DFT results

Compound; Symmetry; Case; Theory; Remark; Result; expt.
Sc2AlN3; C2/m; -; PBE; -; "hole mass (harmonic mean over directions) 0.425 m_e; shear modulus (Hill average) 145.7 GPa; Young's modulus (Hill average) 354.8 GPa; highest zone-centre vibration of the computed cell 668.0 cm⁻¹"; -
Co; Fm-3m; (001) surface, 6.9 Å film; revPBE; -; net magnetic moment 1.7 μB per atom; -
SnAgNi2; R-3m; biaxially strained by +1.6% in the (111) plane; PBEsol; -; density of states within about 0.4 eV of the Fermi level 0.622 states/eV per atom; -
Cu3Au-type AuAg3; -; (111)-oriented surface, film 9.4 angstroms in thickness; PBEsol; -; surface energy 1.0 J/m²; -
TiGeSi; -; (010) thin film, ca. 9 Å thick, in the ordered crystal's own setting, outermost Ge sites occupied by Pd; r2SCAN; -; density of states within about 0.2 eV of the Fermi level 0.667 states/eV per atom; -
lautite (CuAsS); -; (001)-oriented surface, film 8.1 angstroms in thickness; PET-MAD-S 1.6 (machine-learned potential); -; surface energy 1.1 J/m²; -
HfMg4N4; P-43m; -; LDA; -; "computed widest gap near the Fermi level 2.434 eV; computed gap between filled and empty levels 2.434 eV"; -
HfSiC2; R3m; (11-20) surface, 8.2 Å film; PET-MAD-S 1.6 (machine-learned potential); -; surface energy 1.6 J/m²; -
Al4Sb2AsP; P-42m; -; PET-OMat-S+D3(BJ) (machine-learned potential); -; bulk modulus 66 GPa; -
rock-salt lead selenide; -; -; PBE; -; volume 30 Å³ per atom; volume 28.71 Å³/atom (diffraction)
WSiC2; P6_3mc; -; PBEsol; -; "elastic constant C33 481.2 GPa; elastic constant C44 55.26 GPa"; -
Bi5SbTe9; Cm; sheet, 1 layer; PBE+D3(BJ); -; computed band gap 1.0 eV; -
RuNiSi4; P4/mmm; -; PBEsol; -; volume 14 Å³ per atom; -
SnSiGe2; Pm; neutral Ge vacancy (site 1 of 6), 24-atom cell, from the pure elements; PBE; -; formation energy 1.1 eV; -
α-quartz SiO2; P3221; (0001) surface, 7.3 Å film; rSCAN; doubtful: it includes the strain energy of another functional's geometry; surface energy 2.6 J/m²; SiO2 (quartz, P3121): mean surface energy 0.78 J/m² (powder)
Al2Ga2InAs5; R3m; (11-20)-oriented surface, film 8.1 angstroms in thickness; revPBE; -; ionization potential 4.9 eV; -
LaCuOTe (lanthanum copper oxytelluride); P4/nmm; (100)-oriented surface, film 8.3 angstroms in thickness; PBEsol; -; surface energy 0.7 J/m²; -
Zn3Ni3Ge2; Pmm2; Si substituting for Ge (SiGe) (site 1 of 2), 25% Si substitution; WC; -; density of states within about 0.4 eV of the Fermi level 0.412 states/eV per atom; -
MoTi; Cmmm; (100)-oriented surface, film 14.3 angstroms in thickness; LDA; -; work function 3.3 eV; -
ordered SnTe1.5Se0.5; -; nanosheet; PBE; -; density of states within about 0.4 eV of the Fermi level 0.361 states/eV per atom; -
AlB2N3; Cc; (010) surface, 12.1 Å film; HSE06@PBE; -; electron affinity 2.4 eV; -
BaSrZn2O2S2; Amm2; (010) surface, 7.7 Å film; PBEsol; -; ionization potential 4.7 eV; -
Al3Ga2ScN6; C2/m; neutral Sc antisite on the Ga site (ScGa), 36-atom cell, chemical potentials of the pure elements; PET-OMat-S (machine-learned potential); -; formation energy -3.6 eV; -
ordered ZnS0.8Se0.2; R3m; (11-20)-oriented surface, film 7.8 angstroms in thickness; Stillinger-Weber (force field); -; surface energy 1.1 J/m²; -